Computed values

r2SCAN meta-GGA predicts that Li2MgSi (R-3m) has a maximum phonon frequency ω_max at the Gamma point (no NAC) of 406 1/cm, a lowest optic-mode frequency ω_opt,min of 62 1/cm and a root mean square phonon frequency ω_rms of 258 1/cm. r2SCAN meta-GGA gives CaNiBN (P4/nmm) a maximum phonon frequency ω_max at the Gamma point (no NAC) of 1271 1/cm, a lowest optic-mode frequency ω_opt,min of 143 1/cm and a root mean square phonon frequency ω_rms of 456 1/cm. r2SCAN meta-GGA predicts that TiTaH4 (I41/amd) has a maximum phonon frequency ω_max at the Gamma point (no NAC) of 1495 1/cm, a lowest optic-mode frequency ω_opt,min of 127 1/cm and a vibrational frequency of hydrogen moving in phase with its own copies of 1278 1/cm. r2SCAN+rVV10 gives CsCaBr3 (P63/mmc) a maximum phonon frequency ω_max at the Gamma point (no NAC) of 291 1/cm, a dominant Raman peak position (120–400 cm⁻¹ window) of 152 1/cm, a differential Raman cross-section per unit volume of the most intense peak between 120 and 400 cm⁻¹ of 79.7 10⁻⁹ per cm and steradian, a total Raman scattering efficiency in the 120–400 cm⁻¹ range (excluding LO modes) of 98.8 10⁻⁹ per cm and steradian and an area of the dominant Raman band in the 120–400 cm⁻¹ window normalised to the whole-spectrum area of 54 %. r2SCAN meta-GGA predicts that CaPtH6 (F-43m) has a maximum phonon frequency ω_max at the Gamma point (no NAC) of 2168 1/cm, a lowest optic-mode frequency ω_opt,min of 166 1/cm and a vibrational frequency of hydrogen moving in phase with its own copies of 1323 1/cm. r2SCAN meta-GGA predicts that KLu2F7 (Cmmm) has a maximum phonon frequency ω_max at the Gamma point (no NAC) of 536 1/cm, a strongest Raman mode frequency of 112 1/cm, a Raman efficiency of the most intense line above 50 cm⁻¹ of 8.9 10⁻⁹ per cm and steradian, a total Raman efficiency S_tot for shifts above 50 cm⁻¹ without LO lines of 27.4 10⁻⁹ per cm and steradian and a Raman peak area ratio A_strongest/A_total for non-LO modes above 50 cm⁻¹ of 32 %. r2SCAN meta-GGA predicts that KNaB2O4 (R3) has a maximum phonon frequency ω_max at the Gamma point (no NAC) of 1571 1/cm, a ν (strongest IR line) of 1232 1/cm, a strongest IR peak intensity normalized to the sum of all IR intensities of 35 %, an IIR of the most intense line of 1643 km/mol per formula unit and a total integrated infrared absorption intensity per unit volume of 46.94 km/mol per Å³. r2SCAN+rVV10 predicts that GaBrF (P21/c) has a maximum phonon frequency ω_max at the Gamma point (no NAC) of 537 1/cm, a dominant Raman peak position (120–400 cm⁻¹ window) of 130 1/cm, a differential Raman cross-section per unit volume of the most intense peak between 120 and 400 cm⁻¹ of 463.6 10⁻⁹ per cm and steradian, a total Raman scattering efficiency in the 120–400 cm⁻¹ range (excluding LO modes) of 890.5 10⁻⁹ per cm and steradian and an area of the dominant Raman band in the 120–400 cm⁻¹ window normalised to the whole-spectrum area of 33 %. r2SCAN+rVV10 predicts that Cs2SrH2F2 (Pbam) has a maximum phonon frequency ω_max at the Gamma point (no NAC) of 970 1/cm, a strongest IR peak intensity normalized to the sum of all IR intensities of 30 %, an IIR of the most intense line of 1892 km/mol per formula unit and a total integrated infrared absorption intensity per unit volume of 37.35 km/mol per Å³. r2SCAN meta-GGA predicts that Ti2CN (R-3m) has a maximum phonon frequency ω_max at the Gamma point (no NAC) of 711 1/cm. r2SCAN+rVV10 predicts that AcBrF2 (R-3m) has a maximum phonon frequency ω_max at the Gamma point (no NAC) of 350 1/cm, a dominant Raman peak position (120–400 cm⁻¹ window) of 157 1/cm, a differential Raman cross-section per unit volume of the most intense peak between 120 and 400 cm⁻¹ of 65.8 10⁻⁹ per cm and steradian, a total Raman scattering efficiency in the 120–400 cm⁻¹ range (excluding LO modes) of 98.3 10⁻⁹ per cm and steradian and an area of the dominant Raman band in the 120–400 cm⁻¹ window normalised to the whole-spectrum area of 42 %. r2SCAN meta-GGA predicts that orthorhombic KCN (Pmmn) has a maximum phonon frequency ω_max at the Gamma point (no NAC) of 2142 1/cm, a dominant Raman peak position (120–400 cm⁻¹ window) of 127 1/cm, a differential Raman cross-section per unit volume of the most intense peak between 120 and 400 cm⁻¹ of 102.9 10⁻⁹ per cm and steradian, a total Raman scattering efficiency in the 120–400 cm⁻¹ range (excluding LO modes) of 170.3 10⁻⁹ per cm and steradian and an area of the dominant Raman band in the 120–400 cm⁻¹ window normalised to the whole-spectrum area of 47 %. r2SCAN meta-GGA gives ZrSn(BO3)2 (R-3) a maximum phonon frequency ω_max at the Gamma point (no NAC) of 1236 1/cm, a dominant Raman peak position (120–400 cm⁻¹ window) of 363 1/cm, a differential Raman cross-section per unit volume of the most intense peak between 120 and 400 cm⁻¹ of 122.5 10⁻⁹ per cm and steradian, a total Raman scattering efficiency in the 120–400 cm⁻¹ range (excluding LO modes) of 168.7 10⁻⁹ per cm and steradian and an area of the dominant Raman band in the 120–400 cm⁻¹ window normalised to the whole-spectrum area of 22 %. r2SCAN meta-GGA predicts that K2TiF6 (P-3m1) has a maximum phonon frequency ω_max at the Gamma point (no NAC) of 605 1/cm, a dominant Raman peak position (120–400 cm⁻¹ window) of 286 1/cm, a differential Raman cross-section per unit volume of the most intense peak between 120 and 400 cm⁻¹ of 31.4 10⁻⁹ per cm and steradian, a total Raman scattering efficiency in the 120–400 cm⁻¹ range (excluding LO modes) of 54.4 10⁻⁹ per cm and steradian and an area of the dominant Raman band in the 120–400 cm⁻¹ window normalised to the whole-spectrum area of 25 %. Measurements on it find a highest zone-centre phonon of 614 cm⁻¹ (trigonal, powder, Raman and INS). r2SCAN+rVV10 predicts that CsIO3 (R3m) has a maximum phonon frequency ω_max at the Gamma point (no NAC) of 761 1/cm, a differential Raman cross-section per unit volume of the most intense peak between 120 and 400 cm⁻¹ of 59.7 10⁻⁹ per cm and steradian, a total Raman scattering efficiency in the 120–400 cm⁻¹ range (excluding LO modes) of 125.7 10⁻⁹ per cm and steradian and an area of the dominant Raman band in the 120–400 cm⁻¹ window normalised to the whole-spectrum area of 3 %. r2SCAN+rVV10 predicts that K2Cd3GeP4 (Cm) has a maximum phonon frequency ω_max at the Gamma point (no NAC) of 330 1/cm, a lowest optic-mode frequency ω_opt,min of 46 1/cm and a vibrational frequency of potassium moving in phase with its own copies of 118 1/cm. r2SCAN+rVV10 gives SiCH2Br2 (Cc) a maximum phonon frequency ω_max at the Gamma point (no NAC) of 3041 1/cm, a dominant Raman peak position (120–400 cm⁻¹ window) of 366 1/cm, a differential Raman cross-section per unit volume of the most intense peak between 120 and 400 cm⁻¹ of 144.6 10⁻⁹ per cm and steradian, a total Raman scattering efficiency in the 120–400 cm⁻¹ range (excluding LO modes) of 321.1 10⁻⁹ per cm and steradian and an area of the dominant Raman band in the 120–400 cm⁻¹ window normalised to the whole-spectrum area of 19 %. r2SCAN+rVV10 gives Bi2HgO4 (C2/m) a maximum phonon frequency ω_max at the Gamma point (no NAC) of 635 1/cm, a dominant Raman peak position (120–400 cm⁻¹ window) of 149 1/cm, a differential Raman cross-section per unit volume of the most intense peak between 120 and 400 cm⁻¹ of 1096.0 10⁻⁹ per cm and steradian, a total Raman scattering efficiency in the 120–400 cm⁻¹ range (excluding LO modes) of 2602.7 10⁻⁹ per cm and steradian and an area of the dominant Raman band in the 120–400 cm⁻¹ window normalised to the whole-spectrum area of 28 %. r2SCAN+rVV10 gives ScAlBr6 (P312) a maximum phonon frequency ω_max at the Gamma point (no NAC) of 333 1/cm, a dominant Raman peak position (120–400 cm⁻¹ window) of 173 1/cm, a differential Raman cross-section per unit volume of the most intense peak between 120 and 400 cm⁻¹ of 254.5 10⁻⁹ per cm and steradian, a total Raman scattering efficiency in the 120–400 cm⁻¹ range (excluding LO modes) of 437.1 10⁻⁹ per cm and steradian and an area of the dominant Raman band in the 120–400 cm⁻¹ window normalised to the whole-spectrum area of 43 %. r2SCAN+rVV10 gives AlPS4 (I222) a maximum phonon frequency ω_max at the Gamma point (no NAC) of 590 1/cm, a dominant Raman peak position (120–400 cm⁻¹ window) of 145 1/cm, a differential Raman cross-section per unit volume of the most intense peak between 120 and 400 cm⁻¹ of 267.3 10⁻⁹ per cm and steradian, a total Raman scattering efficiency in the 120–400 cm⁻¹ range (excluding LO modes) of 707.2 10⁻⁹ per cm and steradian and an area of the dominant Raman band in the 120–400 cm⁻¹ window normalised to the whole-spectrum area of 16 %. r2SCAN+rVV10 gives LiBI4 (I-4) a maximum phonon frequency ω_max at the Gamma point (no NAC) of 506 1/cm, a dominant Raman peak position (120–400 cm⁻¹ window) of 167 1/cm, a differential Raman cross-section per unit volume of the most intense peak between 120 and 400 cm⁻¹ of 457.4 10⁻⁹ per cm and steradian, a total Raman scattering efficiency in the 120–400 cm⁻¹ range (excluding LO modes) of 473.5 10⁻⁹ per cm and steradian and an area of the dominant Raman band in the 120–400 cm⁻¹ window normalised to the whole-spectrum area of 37 %. r2SCAN meta-GGA predicts that Li2ZnSi2 (I41/amd) has a maximum phonon frequency ω_max at the Gamma point (no NAC) of 439 1/cm, a lowest optic-mode frequency ω_opt,min of 111 1/cm and a root mean square phonon frequency ω_rms of 287 1/cm. r2SCAN+rVV10 gives BaHgCl2F (I4/mmm) a maximum phonon frequency ω_max at the Gamma point (no NAC) of 309 1/cm. r2SCAN+rVV10 predicts that ScI3 (R-3) has a maximum phonon frequency ω_max at the Gamma point (no NAC) of 256 1/cm, a dominant Raman peak position (120–400 cm⁻¹ window) of 123 1/cm, a differential Raman cross-section per unit volume of the most intense peak between 120 and 400 cm⁻¹ of 1187.3 10⁻⁹ per cm and steradian, a total Raman scattering efficiency in the 120–400 cm⁻¹ range (excluding LO modes) of 1404.6 10⁻⁹ per cm and steradian and an area of the dominant Raman band in the 120–400 cm⁻¹ window normalised to the whole-spectrum area of 54 %.